Simulation summary

* ordered In0.5Ga0.25Al0.25P (11-20) [P3m1, no. 156], 8.1 Å thick: PBEsol (remark: doubtful: it includes the strain energy of another functional's geometry) γ_surf 0.7 J/m²
* LuLaS3 (100) [P21/m, no. 11], 6.9 Å thick: PBE ionization potential 5.4 eV
* orthorhombic CuSe2: PBE E_form -0.1 eV atom⁻¹; vs experiment: formation enthalpy -43.1 kJ/mol (at 298 K, by calorimetry)
* HfNbS4 [P-3m1], neutral S vacancy (next to 3 Hf), 24-atom cell, from the pure elements: r2SCAN+D3(BJ) formation enthalpy 4.4 eV